DFT results

[r2SCAN+rVV10] BiSbBr2 (C2/m): formation energy per atom = -0.52 eV per atom
[PBEsol, from the optical spectrum] SrPd2In2 (P4/nmm), wavelength: 633, thickness: 10: conduction-electron plasma energy = 4.90 eV
[r2SCAN+rVV10] AgLuS2 (I41md): density = 6.97 g/cc, energy above the convex hull of competing phases = 17 meV atom⁻¹, cohesive energy (E_coh) = 4.98 eV per atom
[r2SCAN] Pt3Li5B (P-62m): volume per atom = 12.5 Å³ per atom
[r2SCAN] BeLi2SiO4 (I-4): density = 2.72 g/cc, energy above the convex hull of competing phases = 18 meV atom⁻¹, cohesive energy (E_coh) = 5.69 eV per atom [experimental value: BeLi2SiO4 (liberite, Pc): density = 2.688 g/cm³]
[r2SCAN+rVV10] Pb2Al6Mg3C5 (P-3m1), non-spin-polarized: density = 5.10 g/cc, cohesive energy (E_coh) = 4.70 eV per atom, total DOS at the Fermi energy = 0.088 per eV per atom
[r2SCAN] Sr2Rh5B4 (Fmmm): volume per atom = 14.3 Å³ per atom [experimental value: volume = 14.64 Å³/atom (diffraction)]
[HSE06] stibiocolumbite (NbSbO4): theoretical band gap = 3.73 eV [experimental value: band gap = 3.1 eV (powder)]
[r2SCAN+rVV10] La2GeBr2 (P-3m1): magnetization M = 0.00 μB per atom
[PBEsol] Ti2LaO5F (P1): formation energy per atom = -3.38 eV per atom
[r2SCAN] Pt3Mg3Ge2Sb (I-4m2): bandwidth of hyperbolic dispersion = 0.00 eV, C* = 51, color coordinate L* = 86, a* = -4, CIE 1976 colour parameter b* = 51, minimum plasma frequency over polarization directions = 5.29 eV
[r2SCAN, harmonic] Li9Zn2P2F7 (P4/nmm): min ω_opt(Γ) (r2SCAN, < 0 if imaginary) = 27 1/cm, highest zone-centre mode frequency from r²SCAN, neglecting LO–TO splitting = 660 1/cm, lowest r2SCAN vibrational frequency among modes that double the unit cell (negative for an imaginary mode) = 14 1/cm, largest-magnitude imaginary frequency in the r2SCAN phonon spectrum (shown as negative, 0 if none) = 0 1/cm, max. phonon freq. (r2SCAN) = 664 1/cm, mode-averaged phonon frequency ω_avg from the r2SCAN meta-GGA = 300 1/cm
[r2SCAN] Sc3GeB (Pm-3m): magnetization M = 0.00 μB per atom
[r2SCAN+rVV10, averaged at 300 K] Al2S3 (R-3c): average hole effective mass = 0.91 m_e
[isotropic Eliashberg theory in PBEsol] GaPtGe (F-43m): isotropic Eliashberg Tc = 1.4 K
[r2SCAN] SnMg2S4 (Cmmm): density = 3.42 g/cc, energy above the convex hull of competing phases = -5 meV atom⁻¹, cohesive energy (E_coh) = 3.82 eV per atom [experimental value: SnMg2S4 (orthorhombic, Pnma): density = 3.237 g/cm³ (single crystal, calculated from X-ray cell)]
[r2SCAN] TiBiS2 (R-3m): formation energy per atom = -1.09 eV per atom
[r2SCAN] CeP2O7 (R-3), non-spin-polarized: formation energy per atom = -2.78 eV per atom
[evGW0] M'-type TaYO4: theoretical band gap = 6.58 eV [experimental value: optical gap = 5.1 eV (at an unstated temperature, from absorption and luminescence, on a powder)]
[Boltzmann equation in PBEsol] NbNaSeS (P3m1), temperature: 300: mean κL at 300 K (BTE, PBEsol) = 8.41 W/m·K
[phonons alone in PBEsol, at 300 K] Al6Zn3Ni2Ba (P6/mmm): electron mean free path at 300 K = 10.1 nm
[r2SCAN] CaCs4F6 (R-3c): static dielectric constant ε0 = 8.0
[Boltzmann equation in r2SCAN] VSmO4 (P21/c), temperature: 300: directionally averaged lattice contribution to the thermal conductivity at 300 K (DFT, r2SCAN) = 2.32 W/m·K, smallest principal value of the lattice thermal conductivity tensor at 300 K from the Boltzmann transport equation with r²SCAN = 2.08 W/m·K, ratio of κL in the most conductive direction to that in the least conductive at 300 K (Boltzmann transport, r²SCAN) = 1.24, r2SCAN average phonon linewidth-to-frequency ratio at 300 K = 3.2 %, ratio of coherence conductivity κc to total lattice thermal conductivity κL at 300 K (BTE with the r2SCAN functional) = 20 %
[r2SCAN] InSbSe3 (R3m): volume per atom = 27.4 Å³ per atom